Computed values

Calculations on AlNiCoNb [P-43m] with WC (remark: doubtful) yield a net magnetic moment μ of 0.29 μ_B/atom.

Calculations on AlCoPtY3Mg3 [P-6] with PBEsol yield a reflectance at 589 nm of 60.80 %, a RI at 589 nm of 2.466, an Im(ñ) at 589 nm of 3.626, a RI at 193 nm of 1.079 and an Im(ñ) at 193 nm of 1.937.

With MACE-MPA-0 (machine-learned potential), we obtain for ZrW3CrN5 [R3m] (remark: without LO-TO splitting) a top zone-centre optical mode of 556 1/cm.

With HSE06, we obtain for VBaNaF6 [P312] an atomic volume of 16.6 Å³/atom.

With HSE06, we obtain for Ta5CN4 [R-3m] a calculated energy band gap of 0.00 eV.

Calculations on Zn2Au2Ba3P4 [P-3m1] (ε_biax = -2% in the (0001) plane) with optPBE-vdW (remark: doubtful) yield an energy difference ΔE with respect to the unstrained lattice of 7.322 meV atom⁻¹.

Calculations on PdTa [Pm-3m] with vdW-DF3-opt1 yield a ΔEf of -0.02 eV/atom.

Calculations on CrCoY2O6 [R-3] (lattice fixed to that of La2CoCrO6) with PBEsol yield a calculated energy band gap of 0.49 eV.

Calculations on GaTa2C MAX phase (ε_biax = -1% in the (0001) plane) with r2SCAN yield an atomic volume of 14.0 Å³/atom.

With HSE06, we obtain for Cr2Sc2Ba3As2O5 [I4/mmm] a calculated energy band gap of 0.00 eV.

With HSE06, we obtain for SrNiSeO6 [P312] a calculated energy band gap of 3.14 eV.

Calculations on Mn8Te3Se5 [Cm] (lattice fixed to that of Zn8Te3Se5) with rVV10 yield an average DOS within approximately ±0.4 eV of the Fermi level of 0.901 states/eV per atom, a spin polarization near the Fermi level of -5.70 % and a maximum site-projected spin moment of 4.098 μ_B.

With r2SCAN, we obtain for beta-MoMgO4 (ε_biax = -1.5% in the (001) plane) an atomic volume of 13.1 Å³/atom. Experimentally, unstrained MoMgO4 (C2/m) has a volume of 13.23 Å³/atom (293 K, diffraction).

Calculations on VNi [P4/mmm] with PBEsol+DMFT yield a largest local d moment surviving at long times in the paramagnet of 0.262 μ_B, a max. instantaneous d moment of 1.912 μ_B and a quasiparticle mass renormalization of 1.397.

With OFR2, we obtain for ZnCaGe [P63/mmc] an atomic volume of 21.0 Å³/atom.

With r2SCAN+SOC, we obtain for V2MoGe2 [P4/mbm] (-1% biaxial strain in the (110) plane) an average DOS within approximately ±0.2 eV of the Fermi level of 0.801 states/eV per atom.

Calculations on C4Cl3CoO4Ge [R3] (at 2 GPa) with HSE06+D3(BJ) (remark: without LO-TO splitting) yield a top zone-centre optical mode of 2244 1/cm.

With SCAN, we obtain for YGe3 [I4/mmm] an average DOS within approximately ±0.4 eV of the Fermi level of 0.407 states/eV per atom.

Calculations on Ti4NbCo5 [P4/mmm] with PBEsol yield a unit-cell parameter a of 2.874 Å, a unit cell dimension c of 15.45 Å, a calculated density of 7.535 g cm⁻³, an average nearest-neighbor distance ⟨dNN⟩ of 2.517 Å, a min. Ti–1NN distance of 2.451 Å and a maximum first-shell Ti–neighbour separation r_max of 2.546 Å.

With LDA, we obtain for CsNa2AgO2 [I4/mmm] a lowest zone-center optical phonon frequency (negative if imaginary) of 65.12 1/cm.

Calculations on CrKF6 [R-3] (spin spiral, turn angle 120°) with HISS yield a net magnetic moment μ of 0.00 μ_B/atom.

Calculations on Ba2PtNiZn6 [Fm-3m] with TASK yield a calculated energy band gap of 0.00 eV.

Calculations on InAl5P6 [C222] (-2.25% biaxial strain in the (001) plane) with HSE06@PBE yield a calculated energy band gap of 2.13 eV.

With HSE12, we obtain for ULi2Se3 [C2/m] a maximum site-projected spin moment of 2.018 μ_B.

With LAK, we obtain for YGe2TaO8 [I-4m2] (ε_[001] = +1.5%, uniaxial) an electron effective mass of 1.81 mₑ.

With PET-OMAD-S (machine-learned potential), we obtain for TiHfCSi [Pm] (ε_biax = +2% in the (100) plane) an energy difference ΔE with respect to the unstrained lattice of 11.00 meV atom⁻¹ and a ⟨σ∥⟩ (tension positive) of 6.048 GPa.

Calculations on Al3Co2 [P63/mmc] (under an applied pressure of 6 GPa) with PBEsol yield an average DOS within approximately ±0.2 eV of the Fermi level of 0.767 states/eV per atom.

With GLLB-SC, we obtain for InO [P41212] an electron effective mass of 0.66 mₑ.

Calculations on Ni8Fe3Mn [Fmmm] ([001]–[010] shear strain: +4.5%) with PBEsol yield an average DOS within approximately ±0.4 eV of the Fermi level of 1.038 states/eV per atom, a spin polarization near the Fermi level of -27.10 %, a maximum site-projected spin moment of 2.858 μ_B, an energy difference ΔE with respect to the unstrained lattice of 9.808 meV atom⁻¹ and a shear stress σs of 6.508 GPa.

With PBEsol+SOC, we obtain for HoSH [P-6m2] an average DOS within approximately ±0.2 eV of the Fermi level of 1.244 states/eV per atom, a maximum site-projected spin moment of 3.689 μ_B and a magnitude of the largest atomic orbital magnetic moment of 4.042 μ_B.

Calculations on TiMnSb [P4/nmm] with HSE06 (remark: doubtful: it includes the strain energy of another functional's geometry) yield a ΔEf of 0.18 eV/atom.

Calculations on ZnSnGePAs [P1] (+2% biaxial strain in the (001) plane) with HSE06 yield a calculated energy band gap of 0.48 eV.